Compound	Space group	System	Functional	Result	measured
SnBr2	Pnma	-1.2% biaxial strain in the (001) plane	rev-vdW-DF2	a 8.365 Å; length of lattice vector b 4.149 Å; c 10.61 Å; calculated density 5.027 g/cm3; nearest-neighbor distance averaged over all atoms 2.873 Å; minimum first-shell distance around Br 2.849 Å	SnBr2 (Pnma): a = 8.394, b = 4.237, c = 10.525 Å (X-ray powder diffraction, on the paper's own axes); unstrained SnBr2 (Pnma): density = 4.92 g/cm³
trigonal SiGe	P3m1	-	Tersoff (force field)	wavenumber of the lowest-lying optical phonon at the Brillouin zone centre (negative if imaginary) 103.9 cm^-1	-